| crystal | space group | functional | result | lab value |
|---|---|---|---|---|
| CrFeO3 | No. 12 | HSE06 | calculated least direct gap 3.65 eV; density 4.82 g/cm³; energy above competing phases 20 meV/atom | CrFeO3 (alloy, R-3c): band gap = 1.67 eV (diffuse reflectance at room temperature); CrFeO3 (R-3c): density = 5 g/cm³ |
| WNiSiO6 | No. 141 | r2SCAN+U | energy of formation -2.2 eV per atom | - |
| calcium chromite | No. 51 | HSE06 | net moment 0.0 μB per atom | - |
| SnIn2ZnO6 | No. 146 | r2SCAN+rVV10 | density 7.09 g/cm³; energy above competing phases 34 meV/atom; cohesive energy 4.59 eV/atom | - |